DFT results

orthorhombic InMg$_{3}$Ni$_{2}$Rh$_{2}$ (space group Fmmm), -3% biaxial strain parallel to (100) by PBEsol -> frequency of the lowest Γ-point optical mode (negative values denote imaginary frequencies) 39.67 cm-1
monoclinic MoBa$_{3}$O$_{6}$ (space group C2/m) by r2SCAN -> ε$_{s}$ 36.5
Ba2ZrTiN4 (space group P4mm), +2.4% biaxial strain in the (001) plane by r2SCAN (remark: without LO-TO splitting) -> highest-frequency Γ mode without LO–TO splitting 793 cm-1
orthorhombic Zn$_{4}$BeSeTe$_{4}$ (space group Imm2), +1.5% biaxial strain parallel to (001) by PBEsol -> frequency of the lowest Γ-point optical mode (negative values denote imaginary frequencies) 47.03 cm-1, direction-averaged optical dielectric constant 8.531, orientationally averaged refractive index in the long-wavelength limit 2.921
trigonal AlInScN$_{3}$ (space group P3m1), uniaxial strain ε = -1.5% along [1$\bar{1}$00] by PBEsol -> total energy per atom referenced to zero strain 2.705 meV atom⁻¹, σ$_{uniaxial}$ (tensile > 0) -5.296 GPa
cubic indium nitride, -2.4% biaxial strain parallel to (001) by PET-OMAD-S+D3(BJ) (machine-learned potential) -> lattice thermal conductivity at 300 K, averaged over x, y and z 96.63 W m-1 K-1, κ$_{L}$ perpendicular to c at 300 K 93.54 W m-1 K-1, lattice thermal conductivity κ$_{L}$ along c at 300 K 102.8 W m-1 K-1, κ$_{l}$,avg (300 K, no isotope scattering) 97.45 W m-1 K-1; vs measured: unstrained InN (P63mc): thermal conductivity 1.2 W/(cm K), or 120 W/(m K), thermal conductivity 120 W/(m K) (295 K); unstrained InN (wurtzite, P63mc): thermal conductivity 1 W/(cm K) (300 K)
tetragonal GaIn$_{2}$PAs$_{2}$ (space group I$\bar{4}$m2) by r2SCAN -> computed E$_{g}$^dir 0.510 eV
orthorhombic ordered GaP$_{0.8}$Sb$_{0.2}$ (space group Imm2) by r2SCAN -> computed band gap 0.97 eV
monoclinic ZrTe$_{2}$S$_{6}$ (space group C2/m), -1% biaxial strain parallel to (001) by PET-OMat-S+D3(BJ) (machine-learned potential) -> frequency of the lowest Γ-point optical mode (negative values denote imaginary frequencies) 50.90 cm-1
trigonal ordered Hf$_{0.5}$Ti$_{0.5}$S$_{2}$ (space group P$\bar{3}$m1) by LDA -> computed band gap 0.21 eV
orthorhombic Pt$_{2}$Ta (space group Cmcm), uniaxial strain ε = -1.5% along [100] by optB88-vdW -> V/N 16.3 Å³/atom; vs measured: unstrained Pt2Ta (Cmcm): volume 15.90 Å³/atom (diffraction)
tetragonal B$_{2}$AsN (space group P$\bar{4}$m2) by r2SCAN -> frequency of the lowest Γ-point optical mode (negative values denote imaginary frequencies) 326.3 cm-1
trigonal BiTa$_{2}$K$_{3}$O$_{9}$ (space group P$\bar{3}$m1) by WC (remark: without LO-TO splitting) -> highest-frequency Γ mode without LO–TO splitting 879 cm-1
monoclinic GaAuS$_{2}$ (space group Cc) by LDA -> harmonic average of the effective mass of holes over crystal directions 0.341 m_e, G$_{VRH}$ 20.22 GPa, isotropic Young's modulus in the Voigt–Reuss–Hill (VRH) scheme 52.57 GPa, ν$_{VRH}$ 0.300, polycrystalline longitudinal sound velocity 3.214 km s⁻¹
Ge2Sn4SiC (space group Amm2) by r²SCAN+D3(BJ)-ATM -> computed band gap 0.00 eV
orthorhombic indium monosulfide by MACE-MPA-0+D3(BJ) (machine-learned potential) -> V/N 23.4 Å³/atom; vs measured: volume 23.29 Å³/atom (diffraction)